Computed values

1. monoclinic Sr4Te2BrCl3 in Cm, No. 8: DD-RSH-CAM calculated band gap Eg 4.71 eV
2. trigonal In6P5Sb in P3m1, No. 156: hybrid DFT (HSE06) calculated band gap Eg 0.00 eV [experiment: In6P5Sb (alloy, F-43m): band gap = 1.03 eV (film, 10 K, fit to optical absorption spectrum)]
3. tetragonal Ti5Zn in P4/mmm, No. 123: HISS+SOC calculated band gap Eg 0.00 eV
4. Rb2Li2MgZnSe4 in C222: r²SCAN+D3(BJ)-ATM calculated band gap Eg 2.89 eV
5. monoclinic Na2Ga2SeTe3 in C2, No. 5: DD-RSH-CAM calculated band gap Eg 2.84 eV
6. cotunnite-type MgH2: DFT-PBEsol calculated band gap Eg 1.71 eV
7. cubic Rb2PbZnF6 in Fm-3m, No. 225, at 7.5 GPa: vdW-DF calculated band gap Eg 4.29 eV
8. orthorhombic Ru4NiPdAl4 in Amm2, No. 38, -1.5% uniaxial strain along [001], other dimensions held: WC calculated band gap Eg 0.00 eV
9. hexagonal NbRu3 in P63/mmc, No. 194: hybrid DFT (HSE06) calculated band gap Eg 0.00 eV [experiment: NbRu3 (phase not stated): band gap = 0 eV (a metal, no gap)]
10. rhombohedral Cd3HgS2Se2 in R3m, No. 160: DFT (r2SCAN) calculated band gap Eg 0.61 eV
11. L12 Pt3Fe in Pm-3m: PBEsol+DMFT calculated band gap Eg 0.00 eV
12. ferroelectric LiTaO3, -0.8% biaxial strain in the (10-10) plane: SCAN0 calculated band gap Eg 6.43 eV [experiment: unstrained LiTaO3 (R3c): band gap = 4.6 eV]
13. Cu2CdSiS4 in Pc, on the lattice of Cu2ZnSiS4: HSE12s calculated band gap Eg 3.06 eV [experiment: unstrained Cu2CdSiS4 (wurtz-stannite, Pmn21): band gap = 2.45 eV (300 K, indirect)]
14. trigonal Pd2In3 in P-3m1, No. 164, -1.2% uniaxial strain along [0001]: BLYP calculated band gap Eg 0.00 eV
15. Ti2PdFeZn2In2 in P-4m2: r²SCAN+rVV10 (remark: doubtful) calculated band gap Eg 0.00 eV
16. monoclinic ordered Sc2Te2.5Se0.5 in C2, No. 5: hybrid DFT (HSE06) calculated band gap Eg 1.13 eV